Calculated properties

| crystal | space group | theory | remark | result | experimental value |
|---|---|---|---|---|---|
| ZrNbVWO₁₀ | P2 | r²SCAN+rVV10 | - | calculated minimum direct band gap 2.07 eV | - |
| chalcopyrite CuBSe2 | I-42d | hybrid DFT (HSE06) | - | calculated minimum direct band gap 2.39 eV | - |
| ZrMo2O8 | C2/c | hybrid DFT (HSE06) | - | calculated minimum direct band gap 4.03 eV | - |
| ordered ZnGe₀.₅Si₀.₅As₂ | I4̄2m | HSE06+D3 | - | calculated minimum direct band gap 0.70 eV; calculated band-gap energy (incl. SOC) 0.44 eV; volumetric mass density 5.18 g/cm3; energy relative to competing phases 38 meV atom⁻¹ | - |
| Ba₂SrAl₆Si₂O₁₆ | C2 | hybrid DFT (HSE06) | - | calculated minimum direct band gap 6.04 eV; calculated band-gap energy (incl. SOC) 5.92 eV | - |
| Mg₂CdO₃ | P3̄m1 | hybrid DFT (HSE06) | - | calculated minimum direct band gap 3.83 eV | - |
| BaCd(O₂)₂ | P2₁/c | r²SCANh | - | calculated minimum direct band gap 3.36 eV; volumetric mass density 5.83 g/cm3 | - |
| LiBaAgSiTe4 | I-4 | HSE06+D3 | - | calculated minimum direct band gap 0.76 eV; volumetric mass density 5.57 g/cm3; energy relative to competing phases 12 meV atom⁻¹ | - |
| InSb₂Se₂S₂Cl | C2/m | hybrid DFT (HSE06) | - | calculated minimum direct band gap 2.00 eV; calculated band-gap energy (incl. SOC) 1.84 eV | - |
| Cu3Au3Ta2Te8 | R3m | hybrid DFT (HSE06) | - | calculated minimum direct band gap 1.91 eV | - |
| beta-beryllium nitride | - | hybrid DFT (HSE06) | - | calculated minimum direct band gap 6.17 eV | Be3N2 (Ia-3): band gap = 3.8 eV (film, ellipsometry) |
| LiLu₂O₂(BO₃) | Pbam | hybrid DFT (HSE06) | - | calculated minimum direct band gap 5.54 eV; volumetric mass density 6.95 g/cm3; energy relative to competing phases 90 meV atom⁻¹ | - |
| HfTa₃O₆ | R3̄ | DFT (r2SCAN) | - | calculated minimum direct band gap 1.56 eV | - |
| CsSrAsSe₄ | P2₁2₁2₁ | hybrid DFT (HSE06) | - | calculated minimum direct band gap 1.84 eV | - |
| CsCdAs | P6₃/mmc | hybrid DFT (HSE06) | - | calculated minimum direct band gap 0.55 eV; calculated band-gap energy (incl. SOC) 0.44 eV | - |
| MgTa₂O₄ | Pnnm | hybrid DFT (HSE06) | - | calculated minimum direct band gap 2.55 eV | - |
| CsHf6(CN2)2F21 | C2/m | r²SCANh | - | calculated minimum direct band gap 4.81 eV; calculated band-gap energy (incl. SOC) 4.77 eV; volumetric mass density 5.17 g/cm3; energy relative to competing phases 34 meV atom⁻¹ | - |
| CaZn₂Si₄As₆ | P3 | DFT (r2SCAN) | - | calculated minimum direct band gap 1.01 eV | - |
| CaCu₂SnGeTe₄ | P1 | hybrid DFT (HSE06) | - | calculated minimum direct band gap 0.48 eV | - |
| Ruddlesden-Popper Sr₃Mn₂O₇ | - | hybrid DFT (HSE06) | - | calculated minimum direct band gap 2.22 eV; calculated band-gap energy (incl. SOC) 2.20 eV | - |
| MnSi₃C₂N₂ | P4̄m2 | hybrid DFT (HSE06) | - | calculated minimum direct band gap 2.83 eV | - |
| Ti₂V₃O₁₀ | Pmn2₁ | HSEsol | - | calculated minimum direct band gap 2.12 eV; volumetric mass density 4.63 g/cm3; energy relative to competing phases 21 meV atom⁻¹ | - |
| LiHoMgWN₄ | Pc | DFT (r2SCAN) | 4f levels left out | calculated minimum direct band gap 3.49 eV | - |
| Cd₃InAsS₃ | P3m1 | hybrid DFT (HSE06) | - | calculated minimum direct band gap 1.07 eV; calculated band-gap energy (incl. SOC) 0.93 eV | - |